Q: What does RPBE give for a sheet of SnMoSe4 (+1.6% uniaxial strain in its plane, at right angles to a shortest lattice vector)?
A: The DOS near EF (about ±0.2 eV) is 0.326 states/eV per atom.

Task: estimate the DFT-PBE result for monoclinic NbSnTiTe6 in Cm, No. 8 (remark: doubtful: it includes the strain energy of another functional's geometry).
Answer: ΔEf -0.38 eV atom⁻¹

Task: estimate the DFT (LDA) result for monoclinic NbFeS4 in P2/m, No. 10.
Answer: DOS near EF (about ±0.2 eV) 0.577 states/eV per atom, spin polarisation of the electronic states near the Fermi level -34.23 % and maximum local spin moment 0.801 Bohr magnetons

Task: estimate the DFT-PBEsol result for cubic Ga2RuLi in Fm-3m, No. 225.
Answer: DOS near EF (about ±0.2 eV) 0.405 states/eV per atom, avg. Fermi velocity vF 7.194 10⁵ m/s, Drude plasma energy ħω_p averaged over directions 6.652 eV and (ρλ)_avg over directions 8.561 10⁻¹⁶ Ω m²

Task: estimate the DFT-PBE result for orthorhombic InSb in Immm, No. 71.
Answer: atomic volume 28.2 Å3/atom
Measurements on InSb (F-43m) find a volume of 33.85 Å³/atom (diffraction).

Q: What does mBJ give for Al3PAs2 in P3m1?
A: The directional harmonic mean hole mass ⟨1/mh*⟩⁻¹ is 0.347 m_e.

Q: What does DFT (LDA) give for orthorhombic ordered Ga0.5Al0.5N in Pmc2_1, No. 26?
A: The atomic volume is 10.7 Å3/atom.

Q: What does DFT-PBE give for orthorhombic Al3Ga3P5As in Pmm2, No. 25 (+1% uniaxial strain along [100], other dimensions held)?
A: The directional harmonic mean hole mass ⟨1/mh*⟩⁻¹ is 0.257 m_e, the E(ε) − E(0) is 0.988 meV/atom and the σ_uniaxial (tensile > 0) is 1.487 GPa.